Simulation summary

| formula | space group | functional | remark | result | lab value |
|---|---|---|---|---|---|
| MgMnN₂ | Pnma, #62 | DFT-r2SCAN | - | bulk modulus 156 GPa | - |
| L12 VPt₃ | - | DFT-r2SCAN | - | energy of formation -0.52 eV/atom | VPt3 (I4/mmm): formation enthalpy -110 kJ/mol (direct synthesis calorimetry at 1473 K) |
| Ca₅Bi₆NiO₁₂Cl₆ | Amm2, #38 | r2SCAN+rVV10 | - | shear modulus 17 GPa; Young's modulus 47 GPa | - |
| VN | P6₃/mmc, #194 | DFT-r2SCAN | - | largest atomic moment 0.90 μB; magnetisation 0.00 T; size of the spin polarisation at Fermi level 0.00 %; lead of parallel spins over the best other order -44 meV per magnetic atom | - |
| Cu₆RuO₈ | P1̄, #2 | DFT-r2SCAN | the magnetic order is undecided | largest atomic moment 1.09 μB; magnetisation 0.00 T; lead of parallel spins over the best other order -42.3 meV per magnetic atom | - |
| Mn6Zn2CN | P4/mmm | DFT-r2SCAN | the magnetic order is undecided | net moment 0.58 μB/atom | - |
| MoSiO5 | P21 | r2SCAN+rVV10 | - | volume 13.0 Å³/atom | - |
| Nowotny phase Mo₅Si₃C | - | DFT-r2SCAN | - | density 8.01 g/cm³; energy above competing phases 41 meV/atom; cohesive energy 5.84 eV/atom; states at Fermi level 0.51 per eV per atom | - |
| SmAuAl₃ | I4mm, #107 | DFT-r2SCAN | - | volume 19.8 Å³/atom | - |
| Ge2IrO6 | P21/c | DFT-r2SCAN | - | volume 9.8 Å³/atom | - |
| Pd₇RhSe₈ | P4̄, #81 | DFT-r2SCAN | - | shear modulus 24 GPa; Young's modulus 66 GPa | - |
| Co₃NiSb₄ | P3̄m1, #164 | DFT-r2SCAN | - | density 8.93 g/cm³; energy above competing phases 53 meV/atom; cohesive energy 3.71 eV/atom; states at Fermi level 0.51 per eV per atom | - |